First-principles data

MnCo2Al [Fm-3m], +2.4% biaxial strain in the (111) plane
functional: HSE
net magnetic moment: 1.87 μB per atom
lab value: MnCo2Al (Fm-3m): net moment 1 μB/atom (at 4.2 K, by magnetometry, on a polycrystal)

GaAl$_2$N$_3$ [#71], (010) plane strained biaxially by -0.75%
functional: PBEsol on HSE06 bands+SOC
electron mobility at 300 K (mean over directions): 516.3 cm²/(V s)
electron mobility at 300 K (in the strained plane, on average): 453.6 cm²/(V s)
electron mobility at 300 K (normal to the strained plane): 641.8 cm²/(V s)
hole mobility at 300 K (mean over directions): 138.3 cm²/(V s)
hole mobility at 300 K (in the strained plane, on average): 173.8 cm²/(V s)
hole mobility at 300 K (normal to the strained plane): 67.14 cm²/(V s)

Y2Na2S2TeSe [Amm2]
functional: r²SCAN+D3(BJ)
mean electronic relative permittivity: 6.098
long-wavelength refractive index (mean over directions): 2.469

GeS [R-3m]
functional: HSEsol+SOC
computed band gap: 0.40 eV
lab value: GeS (orthorhombic, Pnma): band gap 1.65 eV (direct)